{"compound": "elpasolite cesium sodium lanthanum bromide", "method": "DD-r2SCANH with spin-orbit coupling", "DD-r2SCANH minimum direct gap minus fundamental gap [eV]": 0.00}
{"compound": "UGa2", "space_group": "P6/mmm", "method": "DFT-PBE", "maximum local magnetic moment [μ_B]": 2.26, "μ_0M_s [T]": 0.00, "Fermi-level spin polarization magnitude [%]": 0.0, "FM stabilisation energy against the most favourable competing order [meV per magnetic atom]": -41, "measured": "ordered moment = 3 μB (for U, neutron diffraction), saturation moment per atom = 0.903 μB (hexagonal, single crystal, 4.2 K, easy direction)"}